DFT-PBEsol gives Ce₂NOCl (space group No. 156) (P3m1 order with 50% unlike pairs) an electronic DOS in a window of about ±0.4 eV centered on the Fermi energy of 2.410 states/eV per atom, a spin polarisation near the Fermi level of 72.55 %, a largest single-site spin moment (m_max) of 0.871 μB and an energy relative to the P3m1 ordering with 100% unlike pairs of 1.356 meV atom⁻¹. rMGGAC gives Sr₂NiO₃I (space group No. 129) an electronic DOS in a window of about ±0.4 eV centered on the Fermi energy of 0.416 states/eV per atom, a spin polarisation near the Fermi level of 39.66 % and a largest single-site spin moment (m_max) of 1.123 μB. DFT-PBEsol gives pentatungsten trisilicide (space group No. 140) (at 12 GPa) an electronic DOS in a window of about ±0.4 eV centered on the Fermi energy of 0.533 states/eV per atom. DFT-r2SCAN gives TiAl₃Cu₁₂ (space group No. 42) (-1% uniaxial strain along [100]) an electronic DOS in a window of about ±0.4 eV centered on the Fermi energy of 0.290 states/eV per atom, a strain energy of 0.985 meV atom⁻¹ and a uniaxial stress σ (positive in tension) of -2.445 GPa. DFT-r2SCAN gives La₃Cu₄Sn₄ (space group No. 217) an electronic DOS in a window of about ±0.4 eV centered on the Fermi energy of 0.569 states/eV per atom. MS0 gives YNiIn (space group Pnma) an electronic DOS in a window of about ±0.4 eV centered on the Fermi energy of 0.611 states/eV per atom. In experiments on unstrained MnCoGe (Pnma), the ordered moment is 3.54 μB (for Mn, 1.2 K, neutron powder diffraction). SOGGA gives MnCoGe (space group No. 62) (+2.25% shear strain between [100] and [001]) an electronic DOS in a window of about ±0.4 eV centered on the Fermi energy of 0.630 states/eV per atom, a spin polarisation near the Fermi level of -30.14 % and a largest single-site spin moment (m_max) of 3.036 μB. DFT-r2SCAN gives Zr₃PtPdNiAl₃ (space group No. 189) an electronic DOS in a window of about ±0.4 eV centered on the Fermi energy of 0.426 states/eV per atom.